Calculated properties

* BaMgAu2Zn2 (space group P-3m1): r²SCAN (remark: doubtful) resistivity from phonons at 300 K (along c) 102.0 μΩ cm
* trigonal calcium lutetium nickel arsenide CaLuNi2As2 (space group P-3m1, No. 164): GGA-PBEsol (remark: doubtful) resistivity from phonons at 300 K (along c) 269.6 μΩ cm
* hexagonal scandium aluminum gallium nitride Sc4AlGaN2 (space group P-6m2, No. 187), in the Sc4InGaN2 lattice: GGA-PBEsol (remark: doubtful) resistivity from phonons at 300 K (along c) 189.0 μΩ cm
* hexagonal calcium zirconium boride CaZrB4 (space group P6/mmm, No. 191): r²SCAN (remark: doubtful: two programs disagree under PBEsol) resistivity from phonons at 300 K (along c) 22.64 μΩ cm
* trigonal Sc3YC2Te2 (space group P3m1, No. 156): GGA-PBEsol (remark: doubtful) resistivity from phonons at 300 K (along c) 341.0 μΩ cm
* tetragonal Y-Ni-Mg compound Y2NiMg (space group P4/mmm, No. 123): r²SCAN (remark: doubtful) resistivity from phonons at 300 K (along c) 37.07 μΩ cm
* NbVC (space group P4/nmm): GGA-PBEsol (remark: doubtful) resistivity from phonons at 300 K (along c) 16.71 μΩ cm
* omega-phase Zr: r²SCAN (remark: doubtful: two programs disagree under PBEsol) resistivity from phonons at 300 K (along c) 39.80 μΩ cm; vs measured: Zr (α, P63/mmc): resistivity = 41 μΩ cm (293 K)
* Nb3CN2 (space group P-62m): r²SCAN resistivity from phonons at 300 K (along c) 28.29 μΩ cm, electron-phonon coupling constant λ 0.317, electrons' mean free path at 300 K 5.980 nm
* tetragonal Ba-Mg-Zn compound BaMgZn (space group P4/nmm, No. 129): r²SCAN (remark: doubtful) resistivity from phonons at 300 K (along c) 145.7 μΩ cm
* hexagonal barium palladium copper antimonide Ba2PdCuSb2 (space group P-6m2, No. 187): r²SCAN resistivity from phonons at 300 K (along c) 8882 μΩ cm, electrons' mean free path at 300 K 13.88 nm
* PdAu (space group P-3m1): r²SCAN resistivity from phonons at 300 K (along c) 9.120 μΩ cm, electron-phonon coupling constant λ 0.237, electrons' mean free path at 300 K 13.70 nm; vs measured: PdAu (alloy, Fm-3m): resistivity = 23.53 μΩ cm (293 K, recommended value from a critical evaluation of measurements)
* hexagonal GaZr4C2S (space group P-6m2, No. 187): r²SCAN resistivity from phonons at 300 K (along c) 53.09 μΩ cm, electron-phonon coupling constant λ 0.246, electrons' mean free path at 300 K 10.80 nm
* tetragonal Zr-Ta-Al compound ZrTa2Al4 (space group I4/mmm, No. 139): r²SCAN (remark: doubtful: two programs disagree under PBEsol) resistivity from phonons at 300 K (along c) 30.50 μΩ cm
* hcp Au (space group P63/mmc), started as hcp: r²SCAN resistivity from phonons at 300 K (along c) 3.680 μΩ cm, electrons' mean free path at 300 K 26.35 nm; vs measured: Au (fcc, Fm-3m): resistivity = 2.2 μΩ cm (300 K)
* hexagonal barium copper zinc germanide Ba2CuZnGe2 (space group P-6m2, No. 187): GGA-PBEsol (remark: doubtful) resistivity from phonons at 300 K (along c) 1023 μΩ cm, electrons' mean free path at 300 K 7.038 nm
* hexagonal Nb-Cu compound NbCu2 (space group P6/mmm, No. 191), in the NbAu2 lattice: GGA-PBEsol resistivity from phonons at 300 K (along c) 17.32 μΩ cm, electron-phonon coupling constant λ 0.332, electrons' mean free path at 300 K 5.369 nm
* YNi2Cu4 (space group I4/mmm), on the lattice of YNi2Zn4: GGA-PBEsol resistivity from phonons at 300 K (along c) 30.81 μΩ cm, electron-phonon coupling constant λ 0.224, electrons' mean free path at 300 K 9.449 nm
* tetragonal RuLaBN (space group P4/nmm, No. 129): r²SCAN resistivity from phonons at 300 K (along c) 147.8 μΩ cm, electrons' mean free path at 300 K 4.253 nm
* tetragonal Sr-Zn-Al compound Sr2ZnAl7 (space group P-4m2, No. 115): r²SCAN (remark: doubtful) resistivity from phonons at 300 K (along c) 88.83 μΩ cm
* AlB2-type ScB2: GGA-PBEsol (remark: doubtful: two programs disagree under PBEsol) resistivity from phonons at 300 K (along c) 8.382 μΩ cm; vs measured: resistivity = 55 μΩ cm (293 K, approximate, read from a figure)
* hexagonal vanadium phosphide VP (space group P6_3/mmc, No. 194), B4-type starting model: GGA-PBEsol (remark: doubtful: two programs disagree under PBEsol) resistivity from phonons at 300 K (along c) 17.03 μΩ cm, electron-phonon coupling constant λ 0.492
* T′-La2CuO4 (space group I4/mmm), +2% biaxial strain in the (001) plane: GGA-PBEsol (remark: doubtful) resistivity from phonons at 300 K (along c) 32860 μΩ cm
* hexagonal magnesium iridium platinum silicide Mg4IrPtSi2 (space group P-6m2, No. 187): GGA-PBEsol (remark: doubtful) resistivity from phonons at 300 K (along c) 276.0 μΩ cm
* hexagonal calcium palladium silver phosphide Ca2PdAgP2 (space group P-6m2, No. 187), in the Ca2PdCuP2 lattice: r²SCAN (remark: doubtful) resistivity from phonons at 300 K (along c) 6756 μΩ cm
* hexagonal tantalum titanium boride TaTiB4 (space group P6/mmm, No. 191): GGA-PBEsol (remark: doubtful: two programs disagree under PBEsol) resistivity from phonons at 300 K (along c) 5.155 μΩ cm
* hexagonal zirconium vanadium boride ZrVB4 (space group P6/mmm, No. 191), superlattice, 1/1 stacking: r²SCAN resistivity from phonons at 300 K (along c) 11.70 μΩ cm, electron-phonon coupling constant λ 0.346, electrons' mean free path at 300 K 11.60 nm
* hexagonal Hf-Ta-Al compound Hf2Ta2Al3 (space group P6/mmm, No. 191): GGA-PBEsol (remark: doubtful: two programs disagree under PBEsol) resistivity from phonons at 300 K (along c) 36.17 μΩ cm, electron-phonon coupling constant λ 0.568
* SrAgSb (space group P-6m2): GGA-PBEsol (remark: doubtful: two programs disagree under PBEsol) resistivity from phonons at 300 K (along c) 109.4 μΩ cm, electron-phonon coupling constant λ 0.216
* hexagonal Ba-Cu-Zn-Ga compound Ba2CuZnGa2 (space group P-6m2, No. 187): GGA-PBEsol (remark: doubtful) resistivity from phonons at 300 K (along c) 126.1 μΩ cm
* trigonal magnesium iridium zinc silicide Mg3Ir2ZnSi2 (space group P3m1, No. 156): r²SCAN (remark: doubtful) resistivity from phonons at 300 K (along c) 323.5 μΩ cm
* hexagonal InSc4N2S (space group P-6m2, No. 187): r²SCAN resistivity from phonons at 300 K (along c) 283.1 μΩ cm, electron-phonon coupling constant λ 0.333, electrons' mean free path at 300 K 6.258 nm